DFT results

Q: What does DFT (PBE) give for GaAlO3 in R-3 (at 4 GPa)?
A: The theoretical VBM–CBM gap is 4.0 eV.
Experiment gives GaAlO3 (alloy, R-3c) a band gap of 6.45 eV (film, XPS energy-loss onset).

Task: estimate the HSE06@PBE result for ordered W₀.₅Mo₀.₅SeTe in P3m1, trigonal.
Answer: theoretical VBM–CBM gap 1.0 eV

Task: estimate the SCAN result for the tantalum tungsten chromium phosphide TaWCr₂P₄ in Amm2, orthorhombic (+6.75% [100]/[010] shear strain).
Answer: theoretical VBM–CBM gap 0.0 eV

Task: estimate the DFT (PBEsol) result for Ti₂NbCAs₂ in P3m1, trigonal.
Answer: theoretical VBM–CBM gap 0.0 eV

Q: What does PW91 give for the lithium zirconium tungsten oxide Li₂ZrWO₆ in R3, rhombohedral (ε_biax = -4.5% in the (0001) plane)?
A: The theoretical VBM–CBM gap is 3.2 eV.

Task: estimate the r2SCAN meta-GGA result for the bismuth aluminum selenide BiAlSe₃ in R-3c, rhombohedral (keeping the YAlSe₃ lattice) (remark: doubtful: so small a gap may close between the k-points).
Answer: theoretical VBM–CBM gap 0.0 eV

Q: What does DFT (PBEsol) give for the scandium copper selenide ScCu₃Se₃ in R-3, rhombohedral (ε_biax = +3% in the (0001) plane)?
A: The theoretical VBM–CBM gap is 0.9 eV.

Task: estimate the PBE+D3(BJ)+SOC result for a sheet of Sb2SeTe2 (+0.5% uniaxial strain along a shortest lattice vector).
Answer: theoretical VBM–CBM gap 0.5 eV